Calculations on BAl<sub>2</sub>N<sub>3</sub> [Cm, No. 8] with DFT (LDA) (remark: doubtful: it includes the strain energy of another functional's geometry) yield a formation energy of -1.5 eV per atom.
Calculations on the Ge<sub>Mg</sub><sup>×</sup> defect in MgCdGe<sub>2</sub>As<sub>4</sub> [I-4, No. 82] (32-atom cell, μ<sub>i</sub> = μ<sub>i</sub>(pure element)) with TPSS (remark: doubtful: it includes the strain energy of another functional's geometry) yield a formation energy of 2.1 eV.
Calculations on the Y<sub>La</sub><sup>×</sup> defect in LaYO<sub>3</sub> [P3m1, No. 156] (biaxially strained by +2% in the (0001) plane, supercell of 30 atoms, pure-element chemical potentials) with DFT-PBE (remark: doubtful: it includes the strain energy of another functional's geometry) yield a formation energy of -0.7 eV.
Calculations on a zinc-blende CuCl(110) slab (t<sub>film</sub> = 9.6 Å) with DFT-PBE yield a surface energy of 0.0 J/m².
With DFT-PBE, we obtain for a layered hexagonal AlN(0001) slab [P6<sub>3</sub>/mmc, No. 194] (t<sub>film</sub> = 12.6 Å) an electron affinity of 2.0 eV. In the lab, AlN (P63mc) shows an electron affinity of 1.9 eV.
With LAK, we obtain for a sheet of C a work function of 4.2 eV.
Calculations on the W<sub>Ta</sub> defect (7-fold site) in Ta<sub>3</sub>NbO<sub>10</sub> [Pmm2, No. 25] (substituted fraction x = 1/6) with SCAN (remark: doubtful) yield a net spin moment of the cell of 0.333 μB and a largest spin moment on one atom of 0.128 μB.
With DFT-HSE06, we obtain for the N<sub>i</sub><sup>×</sup> defect in Mg<sub>3</sub>ZnSi<sub>4</sub>N<sub>8</sub> [P1, No. 1] (32-atom supercell) (remark: doubtful) a calculated widest gap near the Fermi level of 2.194 eV.
Calculations on Cr3Si-type Mo<sub>3</sub>Al with DFT-PBEsol yield a volume of 15 Å³ per atom.
Calculations on alpha-ZrSi [Pnma] with DFT-PBE yield a volume of 18 Å³ per atom. In the lab, it shows a volume of 17.41 Å³/atom (diffraction).
Calculations on a neutral In vacancy in Sc2InAlN4 [Pmmm] (32-atom cell) with DFT-PBE yield a mean outward shift of the defect site's first shell of neighbours of 0.104 Å and a largest shift of a host atom of 0.178 Å.
Calculations on CaSiO<sub>3</sub> [R-3c, No. 167] with DFT-r2SCAN yield a volume of 14 Å³ per atom. Measurements on CaSiO3 (P-1) find a volume of 13.26 Å³/atom (diffraction).
Calculations on an atomically thin sheet of 3R-MoSe<sub>2</sub> (N = 2 layers) with DFT (LDA) (remark: doubtful) yield an electron affinity of 4.2 eV.
Calculations on La<sub>4</sub>AgAuCu<sub>2</sub>Se<sub>8</sub> [P2, No. 3] with SevenNet-0 (machine-learned potential) yield a highest zone-centre vibration of the computed cell of 193.0 cm⁻¹.
With MACE-MPA-0 (machine-learned potential), we obtain for Li8Se3S [Pm-3m] a shear modulus (Hill average) of 27.59 GPa, a Young's modulus (Hill average) of 65.03 GPa, a highest zone-centre vibration of the computed cell of 421.2 cm⁻¹, an energy of mixing from Li2Se and Li2S in the Fm-3m structure of 6.782 meV/atom, a Poisson's ratio (Hill average) of 0.178 and a longitudinal speed of sound in a polycrystal of 5.278 km/s.
With DFT-PBE, we obtain for the Va<sub>Ti</sub><sup>×</sup> defect in TiP<sub>2</sub>S<sub>6</sub> [Fdd2, No. 43] (36-atom cell, μ<sub>i</sub> = μ<sub>i</sub>(pure element)) (remark: doubtful: it includes the strain energy of another functional's geometry) a formation energy of 6.6 eV.
Calculations on CsKAg<sub>2</sub>TiTe<sub>4</sub> [Pma2, No. 28] with DFT (LDA) (remark: doubtful: it includes the strain energy of another functional's geometry) yield a formation energy of -0.7 eV per atom.
With SevenNet-l3i5 (machine-learned potential), we obtain for the Va<sub>As</sub><sup>×</sup> defect (site 4 of 6) in InGa<sub>3</sub>Al<sub>2</sub>As<sub>6</sub> [P3m1, No. 156] (36-atom cell, μ<sub>i</sub> = μ<sub>i</sub>(pure element)) a formation energy of 2.7 eV.
Calculations on a monoclinic Cr<sub>3</sub>Se<sub>4</sub>(001) slab (t<sub>film</sub> = 17.2 Å) with DFT-PBE yield a density of states within about 0.2 eV of the Fermi level of 0.377 states/eV per atom, a spin polarisation near the Fermi level of 87.68 % and a largest spin moment on one atom of 3.137 μB.
Calculations on NiAl [P4/mmm] (under -1% of biaxial strain in the (001) plane) with DFT-PBE yield a lattice constant a of 2.864 Å and a lattice constant c of 2.939 Å.
With PET-OMat-S (machine-learned potential), we obtain for the Ge<sub>Be</sub> defect in Be<sub>4</sub>NiSi [F-43m, No. 216] (substituted fraction x = 1/16) a substitution energy of 2.6 eV.
Calculations on the (10-10) surface of NiFe [R-3m] (4.3 Å film) with DFT (LDA) (remark: doubtful: it includes the strain energy of another functional's geometry) yield a surface energy of 3.1 J/m².
Calculations on a (11-20)-oriented surface of zincite (ZnO) (t<sub>film</sub> = 9.9 Å) with DFT-PBE yield a calculated smallest direct gap of 1.243 eV. Measurements on bulk ZnO (P63mc) find a band gap of 3.37 eV (300 K).
With HSE06@PBE, we obtain for an atomically thin sheet of Mo<sub>2</sub>Te<sub>3</sub>S [Cm, No. 8] (N = 2 layers) a calculated band gap of 1.2 eV.